According to LDA, ScBN2 (space group P-6m2, no. 187) (remark: doubtful: it includes the strain energy of another functional's geometry) has a formation energy of -0.52 eV/atom.

At the r²SCAN level, intermetallic RhAl5 (space group R-3c, no. 167) shows a mean density of states in a window of roughly ±0.4 eV centred on EF of 0.403 states/eV per atom.

According to r²SCAN+D3(BJ), NaCdSb (sodium cadmium antimonide) (space group Pnma, no. 62) (ε_biax = -2.4% in the (100) plane) has an atomic volume of 25.3 A^3/atom.

According to PET-OMat-S (machine-learned potential), LaCrGe3 (lanthanum chromium germanide) (space group P6_3/mmc, no. 194) has a formation energy of -0.45 eV/atom.

At the CHGNet 0.3.0 (machine-learned potential) level, Ge (space group P43212) (+2.4% uniaxial strain along [110]) (remark: doubtful: it relaxed to a cell whose proportions differ from the given one's by over 8%) shows an atomic volume of 21.0 A^3/atom. When unstrained Ge (P43212) is measured, the volume is 20.45 Å³/atom (diffraction).

At the GGA-PBEsol level, MgCaZn2O4 (magnesium calcium zinc oxide) (space group P-42m, no. 111) (remark: doubtful: it includes the strain energy of another functional's geometry) shows a formation energy of -2.09 eV/atom.

According to PET-OMAD-S (machine-learned potential), SiGe (space group P-3m1, no. 164) (ε_biax = +1.5% in the (0001) plane) has a lowest zone-center optical phonon frequency (negative if imaginary) of 46.16 cm-1.

According to GGA-PBEsol, gallium antimonide-I has an atomic volume of 28.6 A^3/atom.

At the LDA level, BaSrZr2O6 (barium strontium zirconium oxide) (space group Amm2, no. 38) (ε_biax = -0.5% in the (001) plane) shows a lattice constant a of 8.200 Å, a lattice constant b of 5.801 Å, a cell parameter along the c axis of 5.877 Å, a density of 5.981 g/cc, an average distance from each atom to its closest neighbor of 2.179 Å and a shortest bond length from Zr to its first coordination sphere of 2.031 Å.

At the GGA-PBE level, Hf2TiNiSi8 (hafnium titanium nickel silicide) (space group Pm, no. 6) (ε_biax = +4.5% in the (001) plane, all other strains zero) shows a mean density of states in a window of roughly ±0.4 eV centred on EF of 0.320 states/eV per atom.

According to PET-MAD-S 1.6 (machine-learned potential), W3GeSi5 (space group Imm2) has a formation energy of -0.22 eV/atom.

According to PBE+U, Pb3Ti2SnO9 (lead titanium tin oxide) (space group Pm, no. 6) (ε_biax = +1% in the (001) plane) (remark: doubtful) has an electron band mass of 0.87 m0.

At the r²SCAN level, Li5NCl2 (space group R-3m, no. 166) (+0.75% strain applied along the [1-100] axis) (remark: without LO-TO splitting) shows a highest optical phonon frequency at Γ of 668 cm-1.

At the MACE-MPA-0+D3(BJ) (machine-learned potential) level, stannite CZTS (-0.8% strain applied along the [001] axis) shows an E_strained − E_unstrained of 0.149 meV per atom and a σ (uniaxial, tension positive) of -0.307 GPa.

According to GGA-PBEsol, CaFe2O4-type CaCo2O4 (-0.5% strain applied along the [100] axis) (remark: doubtful) has a hole eff. mass (directional harmonic avg.) of 7.546 m0.

At the MACE-MPA-0 (machine-learned potential) level, CuGa2SiN4 (space group P-6m2, no. 187) shows an atomic volume of 10.5 A^3/atom.

According to PW91, LiH (space group Fm-3m) (+2% biaxial strain in the (001) plane, other dimensions held) has a calculated minimum direct band gap of 3.175 eV.

According to MACE-MPA-0 (machine-learned potential), intermetallic Fe7Co (space group Im-3m, no. 229) (-1% strain applied along the [110] axis) has an E_strained − E_unstrained of 1.008 meV per atom and a σ (uniaxial, tension positive) of -2.708 GPa.

According to CHGNet 0.3.0 (machine-learned potential), In2AlAs2Sb (space group Imm2, no. 44) (+1% strain applied along the [001] axis) has an atomic volume of 29.5 A^3/atom.

According to GGA-PBE, thortveitite-type scandium disilicate has a calculated band gap of 4.37 eV.

At the PET-OMat-S (machine-learned potential) level, Al8As7Sb (space group Pm, no. 6) (ε_biax = -1% in the (001) plane) shows an E_strained − E_unstrained of 1.875 meV per atom and an average of the two in-plane principal stresses (tension taken as positive) of -1.244 GPa.

According to PET-OMAD-S (machine-learned potential), InGaSe2 (indium gallium selenide) (space group P4/mmm, no. 123) (ε_biax = +4.5% in the (001) plane) (remark: without LO-TO splitting) has a highest optical phonon frequency at Γ of 186 cm-1.

At the PET-OMAD-S (machine-learned potential) level, HfSiC2 (space group Cm, no. 8) shows a bulk modulus of 162 GPa.

At the GGA-PBE level, TiVO4 (space group I-4m2) (on the lattice of TiNbO4) shows an average distance from each atom to its closest neighbor of 1.988 Å and an average distance from the V site to its 6 nearest neighbors of 1.994 Å.